r²SCAN predicts that monoclinic AlGa3Sb3As (#6) has a formation enthalpy of -0.28 eV atom⁻¹.

HSE06 gives rhombohedral BiK2CsF6 (#146) a calculated energy band gap of 6.29 eV.

HSE06+D3(BJ) gives Pt5S3Se5Te2 (P3m1) (-3% biaxial strain in the (0001) plane, other dimensions held) (remark: doubtful: it relaxed to a cell whose proportions differ from the given one's by over 8%) a DOS within ~0.4 eV of EF of 0.178 states/eV per atom, a total energy per atom referenced to zero strain of 32.96 meV atom⁻¹ and a mean in-plane normal stress in the tension-positive convention of -9.791 GPa.

MS-B86bl predicts that monoclinic Au3Rb2KCs3Br3 (#8) (remark: doubtful: it includes the strain energy of another functional's geometry) has a formation enthalpy of -0.99 eV atom⁻¹.

HSE03 predicts that hexagonal Rh5Mg (#189) (+2% biaxial strain in the (0001) plane, other dimensions held) has a calculated energy band gap of 0.00 eV.

r²SCAN gives tetragonal BiSbNb2O8 (#82) an atomic volume of 13.0 Å^3/atom.

PBEsol gives monoclinic MgSrO4 (#5) a mh* (harmonic average over directions) of 1.796 m0, an isotropic shear modulus μ (Hill approximation) of 38.55 GPa, a Young's modulus (Voigt–Reuss–Hill average) of 102.6 GPa, a ν_VRH of 0.330 and a polycrystalline longitudinal sound velocity of 6.151 km s⁻¹.

PBEsol predicts that orthorhombic Si2CGe (#25) has a density ρ of 3.804 g/cm^3 and a nearest-neighbor distance averaged over all atoms of 2.069 Å.

PBEsol gives orthorhombic TiZrBe4 (#71) (+0.5% biaxial strain in the (001) plane) (remark: without LO-TO splitting) a highest optical phonon frequency at Γ of 637 cm-1.

HSE06 gives cubic ZnPd2Ni (#225) (on the lattice of NiAu2Zn) a DOS within ~0.2 eV of EF of 0.621 states/eV per atom, a spin polarization near the Fermi level of -79.72 % and a largest local magnetic moment (spin contribution) of 1.139 μ_B.

LAK gives Li2SnSe3 (Imm2) a mh* (harmonic average over directions) of 1.225 m0.

r²SCAN+SOC gives rhombohedral Al3PtLa2 (#166) (at 0.5 GPa) a DOS within ~0.2 eV of EF of 0.501 states/eV per atom.

PBEsol+D3(BJ) gives tetragonal CaKRbH4 (#107) (remark: without LO-TO splitting) a highest optical phonon frequency at Γ of 1307 cm-1.

HSE06 gives rhombohedral ZnCd2BeTe4 (#160) (+2% biaxial strain in the (0001) plane) a perpendicular strain ε⊥ along the (0001) normal of -1.232 %.

PBEsol gives InGaAlBAs3N (P1) (remark: doubtful) an orientationally averaged electronic relative permittivity εr,∞ of 14.59 and a polarization-averaged long-wavelength refractive index of 3.820.

PBEsol gives trigonal Ga4PAs3 (#156) a formation enthalpy of -0.32 eV atom⁻¹.

PBEsol gives tetragonal AuIr2Y3 (#123) an atomic volume of 20.4 Å^3/atom.

PET-MAD-S 1.6 (machine-learned potential) gives AgHg2Ga (R3m) an incompressibility of 50 GPa.

HLE16 gives rhombohedral Al4PAs2Sb (#160) an effective mass of electrons of 0.16 m0.

MACE-MPA-0 (machine-learned potential) gives YInS2 (P63/mmc) an incompressibility of 33 GPa.

HSE06 gives tetragonal Al2AgNaS4 (#82) (remark: doubtful: two programs disagree under PBEsol) an atomic volume of 22.1 Å^3/atom.

optPBE-vdW gives monoclinic In2Na2SeTe3 (#5) a softest optical mode frequency at q = 0 (negative if unstable) of 31.86 cm-1.

Experimentally, Al2GaN3 (alloy, P63mc) has a band gap of 4.87 eV (film, optical transmittance and reflectance). HSE06 predicts that tetragonal Al2GaN3 (#129) (+2.4% biaxial strain in the (110) plane, other dimensions held) has a calculated minimum direct energy gap of 3.412 eV.

AM05 predicts that Sn2Ge3Se6 (C2) (remark: doubtful: it includes the strain energy of another functional's geometry) has a formation enthalpy of -0.27 eV atom⁻¹.

r²SCAN gives rhombohedral Ba4N2HCl (#166) (on the lattice of Sr4N2HCl) (remark: without LO-TO splitting) a highest optical phonon frequency at Γ of 947 cm-1.

LDA predicts that tetragonal K2RbLiOI2 (#107) has an effective mass of electrons of 0.32 m0.

When unstrained AlTa3C2 (P63/mmc) is measured, the volume is 13.32 Å³/atom (293 K, diffraction). HSE06 gives hexagonal AlTa3C2 (#194) (+1.5% uniaxial strain along [1-100]) an atomic volume of 13.2 Å^3/atom.

PET-OMat-S (machine-learned potential) predicts that rhombohedral Y2MgSiO6 (#148) has an incompressibility of 156 GPa.

PBEsol predicts that tetragonal Al3InSb4 (#121) (+2% biaxial strain in the (100) plane) (remark: doubtful) has an orientationally averaged electronic relative permittivity εr,∞ of 13.45 and a polarization-averaged long-wavelength refractive index of 3.668.

PBEsol gives monoclinic Mg2Sb2S4BrCl (#8) a polycrystalline longitudinal sound velocity of 4.233 km s⁻¹, a polycrystalline transverse sound velocity of 2.490 km s⁻¹ and a Debye temperature (elastic) of 291.8 K.

LDA predicts that rhombohedral MoLi3O3F3 (#146) (+2% biaxial strain in the (0001) plane) has a calculated energy band gap of 3.97 eV.

PBEsol gives orthorhombic Al4Pd2CaBa (#38) (remark: without LO-TO splitting) a highest optical phonon frequency at Γ of 320 cm-1.